First-principles data

According to rVV10, F6NO2P (C2/m) (remark: doubtful) has a volume of 11.9 Å³/atom.
According to OFR2, gold (Au) (+3% axial strain in the [001] direction) has a volume of 17.2 Å³/atom. Measurements on unstrained Au (Fm-3m) find a volume of 16.88 Å³/atom (293 K, diffraction).
At the r²SCAN level, Bi2O6S (C2/c) shows a static dielectric constant of 39.7.
According to revTPSS, GaBAsSb (I212121) has a mean electron effective mass of 0.27 m_e.
At the GGA-PBEsol level, AlAsGaP (R3m) (-3% axial strain along [0001] at fixed cross-section) shows a lowest optical phonon at the zone centre (negative if imaginary) of 66.02 cm⁻¹.
At the r²SCAN level, strontium trisulfide (SrS3) (Aea2) shows a volume of 25.2 Å³/atom.
According to HSE06, As4Ge3 (P-43m) has a calculated band gap of 0.66 eV.
At the r2SCAN+rVV10 level, Cl2FHgTl (P2_1/m) shows a mean electron effective mass of 0.78 m_e.
According to MACE-MPA-0+D3(BJ) (machine-learned potential), In2SiGeO7 (P21) (remark: doubtful: the cell and its end members may not have kept one structure) has an energy of mixing from In2Si2O7 and In2Ge2O7 in the P21/c structure of 5.202 meV/atom.
According to r2SCAN+D3(BJ)-ATM, AgLaSSe2Sr (Cmcm) has a formation energy of -1.87 eV/atom.
According to GGA-PBEsol, GePdTi (Pnma) has a bulk modulus of 170 GPa.
According to r²SCAN, In5P4Sb (Imm2) has a lowest optical phonon at the zone centre (negative if imaginary) of 43.00 cm⁻¹, a mean lattice thermal conductivity at 300 K of 17.30 W/(m K) and a mean lattice thermal conductivity at 300 K with a single isotope of each element of 17.39 W/(m K).
According to GGA-PBEsol, GaMgY (P6_3mc) (P = 4 GPa) has a calculated band gap of 0.00 eV.
At the LAK level, AcLaTl2Se2S2 (P2/m) (remark: doubtful) shows a mean electron effective mass of 1.22 m_e.
At the PBE0 level, BCaLiN2 (I-4m2) shows a volume of 16.2 Å³/atom.
According to GGA-PBEsol, Ca2Cu2In (Immm) has a volume of 21.6 Å³/atom.
At the r2SCAN+D3(BJ) level, ruthenium diselenide (RuSe2) (C2/m) shows a lowest optical phonon at the zone centre (negative if imaginary) of 105.7 cm⁻¹.
According to GGA-PBEsol, Ba2CdFe (R3m) has a largest spin moment on one atom of 2.618 μB.
According to r²SCAN, O2RbSc (P4/nmm) (P = 3 GPa) has a static dielectric constant of 7.7.
According to r2SCAN+rVV10, HgZn3Se3Te (R3m) has a mean electron effective mass of 0.07 m_e.
According to GGA-PBEsol, AuPt6Sb (Fm-3m) has a calculated band gap of 0.00 eV.
According to HSE06, AlBaFSi (P4/nmm) has a calculated band gap of 0.00 eV.
At the LDA level, HgZn3S2Se2 (Pm) shows a volume of 21.6 Å³/atom.
According to HSE06, Cd4Mg3Se2Te5 (R3m) has a calculated smallest direct gap of 1.477 eV and a hole mass (harmonic mean over directions) of 0.373 m_e.